First-principles data

* Ba$_2$AgSb in #160: PET-MAD-S 1.6+D3(BJ) (machine-learned potential) (remark: without LO-TO splitting) highest Γ-point phonon frequency 118 cm-1
* As$_2$S$_3$ in #62: DFT (LDA) average volume per atom 20 Å³ per atom [observed: As2S3 (P21/c): volume 23.14 Å³/atom (diffraction)]
* Nb in #70: DFT-HSE06 average volume per atom 18 Å³ per atom [observed: Nb (Im-3m): volume 18.07 Å³/atom (diffraction)]
* 1T-TiSe2 in P-3m1, +2.4% uniaxial strain along [11-20]: N12-SX DOS near E$_F$ (about ±0.2 eV) 0.079 states/eV per atom